Simulation summary

Formula & Symmetry & Case & Method & Result & expt. \\
\hline
tetragonal TiSiC₂ & P4̄m2, #115 & at 10 gigapascals & HSE06 & theoretical minimum vertical band gap 1.525 eV & - \\
tetragonal Ba₂SeH₂ & I4/mmm, #139 & - & MACE-MPA-0 (machine-learned potential) & C44 15.30 GPa; Voigt-Reuss-Hill Poisson ratio ν_VRH 0.276; v_L (polycrystal) 3.635 km/s; v_t (polycrystal) 2.021 km/s; elastic-constant Debye temperature T_D 229.1 K & - \\
Hf3Te2 & I4/mmm & +0.75% biaxial strain in the (001) plane & r2SCAN+D3(BJ) & average volume per atom 25.0 A^3/atom & - \\
K2H6GeO6 & R-3 & - & r2SCAN0 & theoretical energy gap 7.35 eV & - \\
Ca2HfZrSbP3 & Pm & +1% biaxial strain in the (001) plane, other dimensions held & r2SCAN+SOC & near-Fermi-level density of states (DOS, window half-width ≈ 0.2 eV) 0.135 states/eV per atom & - \\
rhombohedral NaScSe₂ & R3̄m, #166 & - & mBEEF & enthalpy of formation -1.76 eV atom⁻¹ & - \\
monoclinic AuLaO₂ & P2₁/m, #11 & - & PBEsol & enthalpy of formation -2.19 eV atom⁻¹ & - \\
ZnO & - & [11̄00], [112̄0] shear strain component = +3.6% & TASK & theoretical minimum vertical band gap 2.074 eV & unstrained ZnO (wurtzite, P63mc): band gap = 3.2 eV \\
orthorhombic MgScAlO₄ & Imma, #74 & - & r²SCAN & direction-averaged lattice contribution to the thermal conductivity at 300 K 22.53 W/(m·K); direction-averaged lattice contribution to the thermal conductivity at 300 K with every element isotopically pure 22.68 W/(m·K) & MgScAlO4 (R-3m): thermal conductivity = 6.2 W/(m K) (295 K, dc heated bar) \\
tetragonal V₂PtGa & P4/mmm, #123 & - & r2SCAN+SOC & near-Fermi-level density of states (DOS, window half-width ≈ 0.2 eV) 0.945 states/eV per atom; mean magnitude of the group velocity on the Fermi surface 3.232 10⁵ m/s & - \\
CdAlSbSe & R3m & - & TASK & harmonic mean of the directional hole effective masses 0.257 mₑ & - \\
Au5In & P-6m2 & - & r²SCAN & electron-phonon resistivity at 300 K 8.8 μΩ·cm & - \\